First-principles data

PBE gives FeB4 [Pnnm] a formation energy of -0.17 eV/atom. PBE predicts that orthorhombic intermetallic Ni5Au7AgSn3 [Amm2, No. 38] (remark: doubtful: it includes the strain energy of another functional's geometry) has a formation energy of 0.10 eV/atom. PBE gives tetragonal silver gallium sulfide AgGa2S4 [I4/mmm, No. 139] a formation energy of 0.10 eV/atom. PBEsol predicts that rhombohedral HgMg4S3Se2 [R3m, No. 160] has a formation energy of -1.10 eV/atom. PBEsol gives tetragonal lanthanum titanium aluminum oxide La3TiAl2O9 [P4/mmm, No. 123] (remark: doubtful: it includes the strain energy of another functional's geometry) a formation energy of -3.46 eV/atom. PBE predicts that Ni3TeO6 [R3] (remark: doubtful: it includes the strain energy of another functional's geometry) has a formation energy of -0.73 eV/atom. Experimentally, it has a formation enthalpy of -1265 kJ/mol (powder, 298 K, transpiration vapour pressure). PET-OMat-S (machine-learned potential) predicts that trigonal InBSbAs [P3m1, No. 156] has a formation energy of 0.16 eV/atom. PBEsol predicts that trigonal GaB3N2Sb2 [P3m1, No. 156] has a formation energy of 0.42 eV/atom. PBE predicts that cubic ZrO2 [Fm-3m] has a formation energy of -3.39 eV/atom. Experiment gives ZrO2 (monoclinic, P21/c) a formation enthalpy of -262.3 kcal/mol, or -3.791 eV/atom (298 K). LDA gives hexagonal zinc indium gallium oxide Zn4InGaO7 [P63/mmc, No. 194] (remark: doubtful: it includes the strain energy of another functional's geometry) a formation energy of -1.84 eV/atom. PET-OMat-S+D3(BJ) (machine-learned potential) gives rhombohedral ScBiSe2Te [R3m, No. 160] a formation energy of -0.96 eV/atom. PBEsol gives cubic intermetallic Mo3Ni [Pm-3m, No. 221] a formation energy of 0.10 eV/atom. PET-OMat-S (machine-learned potential) gives AuCdSn2 [P-3m1] a formation energy of -0.10 eV/atom. PBEsol gives InAlS3 [Cm] a formation energy of -0.79 eV/atom. r²SCAN gives hexagonal vanadium silicide V3Si [P63/mmc, No. 194] a formation energy of -0.33 eV/atom. Experimentally, V3Si (Pm-3n) has a formation enthalpy of -163.3 kJ/mol (powder, 298.15 K, fluorine bomb combustion calorimetry). PBEsol predicts that orthorhombic intermetallic ThGa [Pnma, No. 62] has a formation energy of -0.54 eV/atom.